Computed values

GaInO₃ (C2/m); r²SCAN; theoretical smallest direct gap 2.107 eV; vs measured: band gap = 3.3 eV (β-Ga2O3 type, approximate)
B6As5N (P31m), on the lattice of B6P5N; HSE06@PBE; theoretical smallest direct gap 1.570 eV
InNbC₂ (P6₃mc); HSE06@PBE; theoretical smallest direct gap 1.679 eV
WMo₃O₁₂ (Pm); WC; theoretical smallest direct gap 2.218 eV
HfTiO₄ (P-4m2); GW (G0W0 from PBE); theoretical smallest direct gap 3.928 eV
CsCaF₃ (Pm-3m), lattice parameters set to CsPbF₃ values; HSE; theoretical smallest direct gap 8.144 eV
BaSnHf₂O₆ (P4/mmm); PBE+U; theoretical smallest direct gap 3.180 eV
HgO (P3221); r²SCAN+rVV10; theoretical smallest direct gap 1.529 eV
beta-Na₃SbS₄; r²SCAN; theoretical smallest direct gap 2.423 eV
MgZnSSe (Pmm2), +2% uniaxial deformation along [001]; r²SCANh; theoretical smallest direct gap 3.098 eV
CH (P-3m1); r²SCAN; theoretical smallest direct gap 3.981 eV
PbHfO3 (Pbam); HSE06@PBE; theoretical smallest direct gap 3.754 eV; vs measured: band gap = 3.4 eV (perovskite, optical measurement)
GaP (R-3m); r²SCAN; theoretical smallest direct gap 1.530 eV; vs measured: GaP (F-43m): smallest direct gap = 2.74 eV (approximate)
GeInSbS4 (R3m); HSE (remark: doubtful: the step to a band edge, which was taken from another method's bands, may not hold here); theoretical smallest direct gap 0.272 eV
Y₂ScAlO₆ (P4/mmm); HSE; theoretical smallest direct gap 4.019 eV
rhombohedral perovskite GaLaO₃; HSE06@PBE; theoretical smallest direct gap 4.984 eV; vs measured: GaLaO3 (Pnma): band gap = 4.4 eV
α-GaN; PBE0@PBE; theoretical smallest direct gap 3.853 eV; vs measured: band gap = 3.44 eV (2H, direct)
SnSi4C5 (P3m1), -3% uniaxial strain along [1-100], other dimensions held; HSE; theoretical smallest direct gap 3.061 eV
Ga₂SeS (P-6m2); LDA; theoretical smallest direct gap 0.881 eV
ZrTiO₄ (P-4m2); r²SCAN; theoretical smallest direct gap 2.813 eV; vs measured: ZrTiO4 (alloy, Pbcn): band gap = 3.65 eV (diffuse reflectance at room temperature)
rutile HfO2 (P42/mnm); HSE; theoretical smallest direct gap 5.709 eV; vs measured: HfO2 (phase not stated): smallest direct gap = 5.9 eV
Hg2STe (P3m1); PBE0 (remark: doubtful: the run may have ended in a false, metastable or unconverged electronic or spin state); theoretical smallest direct gap 0.501 eV
GaTe, two-dimensional (2D) nanosheet, in-plane εxx = εyy = +0.75%; GGA-PBEsol; theoretical smallest direct gap 1.811 eV
Ba₃WO₆ (R-3), biaxial ε∥ = -0.8%, (0001) plane; MS2; theoretical smallest direct gap 3.271 eV
Bi6S2Se3Te4 (Cm); TASK; theoretical smallest direct gap 0.854 eV
YScAl₂N₄ (P4/mmm); WC; theoretical smallest direct gap 0.388 eV
ZrPtS₄ (C2/m); rVV10; theoretical smallest direct gap 0.688 eV
Li₈SiGeO₈ (Amm2), +1.6% uniaxial deformation along [010]; GGA-PBE; theoretical smallest direct gap 4.529 eV
ScGaN₂ (R-3m), lattice parameters set to ScInN₂ values; GW (G0W0 from PBE); theoretical smallest direct gap 2.264 eV
Ge4Se3Te (Pm); LDA; theoretical smallest direct gap 0.557 eV
TeSe (C2), C2 order with 100% unlike pairs; GGA-PBE; theoretical smallest direct gap 0.498 eV; vs measured: Se0.5Te0.5 (alloy, P3121): optical gap = 0.75 eV (approximate, nominal composition, optical absorption)
MoSTe, two-dimensional (2D) nanosheet, uniaxial strain of +1% parallel to the shortest primitive vector; PBEsol+D3(BJ); theoretical smallest direct gap 1.600 eV